First-principles data

| crystal | symmetry | system | lab value | functional | remark | result |
|---|---|---|---|---|---|---|
| ordered Ga0.5Al0.5Sb | P-4m2 | - | - | SCAN | - | volume 29.0 Å³ per atom |
| Sr4Se3O | Pm-3m | - | - | DFT-PBEsol | - | density 4.590 g/cm³; mean distance to the nearest neighbour 3.011 Å; lattice constant a 6.021 Å; mean distance from O to its 6 nearest neighbours 3.011 Å; mean distance from Se to its 6 nearest neighbours 3.011 Å |
| rorisite (CaFCl) | P4/nmm | +1.5% biaxial strain in the (001) plane | - | DFT-PBEsol | without LO-TO splitting | top optical phonon 332 cm⁻¹ |
| cubic boron nitride | - | +1% biaxial strain in the (111) plane, other dimensions held | BN (hexagonal (layered), P63/mmc): smallest direct gap = 6.42 eV (film, 300 K, photocurrent excitation spectroscopy) | GW (G0W0 from PBE) | - | calculated smallest direct gap 10.82 eV |
| SrAlGeH | P3m1 | - | - | DFT-PBEsol | - | volume 18.8 Å³ per atom |
| ZrSiC2 | P3m1 | - | - | rSCAN | doubtful | hole mass (harmonic mean over directions) 0.419 m_e |
| B2 SbIn | - | - | - | DFT-r2SCAN | - | density of states within about 0.2 eV of the Fermi level 0.547 states/eV per atom; mean Fermi velocity 11.96 10⁵ m/s; Drude plasma energy (mean over directions) 9.476 eV; resistivity times mean free path, ρλ (mean over directions) 7.279 10⁻¹⁶ Ω m² |
| CrC2 | P6222 | - | - | DFT-PBEsol | - | lowest optical phonon at the zone centre (negative if imaginary) -474.5 cm⁻¹ |
| CdHgSeTe | R3m | - | - | DFT-r2SCAN | doubtful: it includes the strain energy of another functional's geometry | energy of formation -0.43 eV per atom |
| CrB-type niobium monoboride | - | +0.5% uniaxial strain along [010] | - | DFT-PBEsol | - | density of states within about 0.2 eV of the Fermi level 0.240 states/eV per atom; mean Fermi velocity 5.930 10⁵ m/s; Drude plasma energy (mean over directions) 4.855 eV; resistivity times mean free path, ρλ (mean over directions) 14.03 10⁻¹⁶ Ω m²; energy relative to the unstrained cell 0.434 meV/atom; uniaxial stress, positive in tension 2.467 GPa |
| rock-salt scandium monosulfide | Fm-3m | - | volume = 17.23 Å³/atom (diffraction) | DFT-r2SCAN | - | volume 17.7 Å³ per atom |
| YLuPt2Sb2 | P-4m2 | - | - | HSE03 | - | calculated band gap 0.64 eV |
| HfNbCN | P3m1 | - | - | DFT-PBEsol | - | density of states within about 0.2 eV of the Fermi level 0.175 states/eV per atom; mean Fermi velocity 4.809 10⁵ m/s; shear modulus (Hill average) 165.4 GPa; Young's modulus (Hill average) 417.1 GPa; elastic constant C11 550.7 GPa; elastic constant C12 172.0 GPa |
| Ti4C3N | Pm-3m | - | - | DFT-r2SCAN | doubtful: it includes the strain energy of another functional's geometry | energy of mixing from TiC and TiN in the Fm-3m structure -36.05 meV/atom |
| half-Heusler TaFeSb | F-43m | - | - | DFT-PBEsol | - | energy of formation -0.36 eV per atom |
| Zr3TiNi4Sn4 | P-43m | - | - | DFT-PBE | - | bulk modulus 123 GPa |
| ordered Ta0.5Nb0.5 | Pm-3m | - | - | DFT-PBE | - | energy of formation 0.00 eV per atom |
| CdZn2SeTe2 | I-4m2 | - | - | PET-OMat-S+D3(BJ) (machine-learned potential) | - | energy of formation -0.43 eV per atom |
| MoTi2N3 | I4/mmm | - | - | DFT-PBEsol | - | lowest optical phonon at the zone centre (negative if imaginary) 99.83 cm⁻¹ |
| WC-type tantalum nitride | - | - | volume = 10.78 Å³/atom (diffraction) | MS2 | - | volume 10.7 Å³ per atom |
| niobium monoxide | Pm-3m | - | - | DFT (LDA) | - | density of states within about 0.2 eV of the Fermi level 0.373 states/eV per atom |
| zinc-blende Si0.5Ge0.5 | F-43m | at 0.5 GPa | - | optB86b-vdW | - | volume 21.4 Å³ per atom |
| InAl2AsSb2 | I-4m2 | - | - | DFT-PBEsol | - | mean electron mass 0.04 electron masses |
| ZrWN | P4/nmm | - | - | DFT-r2SCAN | - | volume 14.5 Å³ per atom |